According to HSE06 hybrid DFT, MgCd3SeTe3 [Pm] has a mean electron mass of 0.13 electron masses.
According to r2SCAN meta-GGA, PtPdCoNi3 [R3m] has a density of states within about 0.4 eV of the Fermi level of 1.055 states/eV per atom, a spin polarisation near the Fermi level of -75.53 %, a highest zone-centre vibration of the computed cell of 404.3 cm⁻¹ and a largest spin moment on one atom of 2.154 μB.
At the HSE06 hybrid DFT level, Al5P2Sb3 [R3m] shows a calculated band gap of 1.04 eV.
According to BEEF-vdW, Cd3In3Bi3SeS2 [Cm] has a volume of 34.8 Å³ per atom.
At the HISS+SOC level, FrK3Br4 [Cmmm] (remark: without LO-TO splitting) shows a top optical phonon of 127 cm⁻¹.
At the rVV10 level, CdGeSe2 [P4/mmm] shows a density of states within about 0.2 eV of the Fermi level of 0.139 states/eV per atom.
At the r2SCAN meta-GGA level, AuZn2AlTe4 [I-42m] shows an energy of formation of -0.46 eV per atom.
At the HSE06 hybrid DFT level, SiO2 [P2_1] shows a calculated smallest direct gap of 7.404 eV. Measurements on SiO2 (P42/mnm) find an optical gap of 8.75 eV (single crystal, 290 K, optical absorption threshold).